Bi3TaO7 (P-1); DD-RSH-CAM with spin-orbit coupling; computed energy band gap 3.8 eV
Li3VO4 (Pmn21); r2SCAN; computed energy band gap 4.5 eV [lab value: optical gap = 3.87 eV (single crystal, UV-visible transmission edge)]